Computed values

r2SCAN+D4 gives Si2Te3 (space group P-31m) a total magnetic moment per atom of 0.00 μB/atom.

r2SCAN+rVV10 predicts that YAlSe3 (space group R3m) has a total magnetic moment per atom of 0.00 μB/atom.

r2SCAN+rVV10 gives BaSbO2Br (space group Cmcm, no. 63) a total magnetic moment per atom of 0.00 μB/atom.

DFT-HSE06 gives InMg2BiN4 (space group Pmn2_1, no. 31) a total magnetic moment per atom of 0.00 μB/atom.

HSE06+D3 gives Mg2InPN4 (space group Pmn21) a total magnetic moment per atom of 0.00 μB/atom.

DFT-HSE06 predicts that TbCsTe4 (space group P4/nbm, no. 125) (remark: 4f moments left out) has a total magnetic moment per atom of 0.00 μB/atom.

DFT-r2SCAN predicts that TaAu3 (space group P4/nmm) has a total magnetic moment per atom of 0.00 μB/atom.

r2SCAN+rVV10 predicts that LuWN2 (space group P-1) has a total magnetic moment per atom of 0.00 μB/atom.

r2SCANh gives Nb13LiO33 (space group C2/m, no. 12) a total magnetic moment per atom of 0.00 μB/atom.

DFT-r2SCAN predicts that SnCu2Tl2Te4 (space group Ibam, no. 72) has a total magnetic moment per atom of 0.00 μB/atom.

DFT-r2SCAN gives WLa2SrO7 (space group P2_1/c, no. 14) a total magnetic moment per atom of 0.00 μB/atom.

DFT-r2SCAN predicts that Li2BeSiO4 (space group Pc) has a total magnetic moment per atom of 0.00 μB/atom.

r2SCANh gives Ga2BP3O12 (space group P6_3/m, no. 176) a total magnetic moment per atom of 0.00 μB/atom.

DFT-r2SCAN gives α-MoNiO4 a total magnetic moment per atom of 0.00 μB/atom.

HSEsol predicts that Ta2Bi2BaO9 (space group I4/mmm, no. 139) has a total magnetic moment per atom of 0.00 μB/atom.

DFT-r2SCAN gives VNbC2 (space group R-3m, no. 166) a total magnetic moment per atom of 0.00 μB/atom.

DFT-r2SCAN gives ZnGdGe (space group P6_3/mmc, no. 194) a total magnetic moment per atom of 0.00 μB/atom.

DFT-r2SCAN predicts that La3HgO (space group Pm-3m) has a total magnetic moment per atom of 0.00 μB/atom.

DFT-r2SCAN gives Zr3In2Te6 (space group C2/m, no. 12) a total magnetic moment per atom of 0.00 μB/atom.

r2SCAN+rVV10 predicts that SnZnLi2Te4 (space group I-42m, no. 121) has a total magnetic moment per atom of 0.00 μB/atom.

r2SCAN+rVV10 gives La2LiTe3 (space group Immm, no. 71) a total magnetic moment per atom of 0.00 μB/atom.

DFT-r2SCAN predicts that Hf3C2N (space group P-3m1, no. 164) has a total magnetic moment per atom of 0.00 μB/atom.

DFT-r2SCAN predicts that W2O4(PO4) (space group P212121) has a total magnetic moment per atom of 0.00 μB/atom.

DFT-r2SCAN predicts that AlFe4Ge (space group F-43m, no. 216) has a total magnetic moment per atom of 1.71 μB/atom.

B3LYP gives hexagonal GaInO3 a total magnetic moment per atom of 0.00 μB/atom.

DFT-r2SCAN predicts that Zr8C3N2 (space group R-3m, no. 166) has a total magnetic moment per atom of 0.00 μB/atom.

r2SCAN+rVV10 predicts that WTeSe (space group C2/m, no. 12) has a total magnetic moment per atom of 0.00 μB/atom.

DFT-r2SCAN predicts that InZn4Ag5 (space group P4/mmm, no. 123) has a total magnetic moment per atom of 0.00 μB/atom.

r2SCAN+rVV10 gives Zn2MgTe3 (space group Cc, no. 9) a total magnetic moment per atom of 0.00 μB/atom.

DFT-r2SCAN gives freieslebenite (PbAgSbS3) a total magnetic moment per atom of 0.00 μB/atom.

Experiment gives FeB (Pnma) a saturation moment per atom of 0.549 μB (powder, magnetometry). DFT-r2SCAN predicts that FeB (space group I41/amd) has a total magnetic moment per atom of 1.06 μB/atom.

r2SCAN+rVV10 gives ordered GeSe0.5S0.5 (space group P2_1/m, no. 11) a total magnetic moment per atom of 0.00 μB/atom.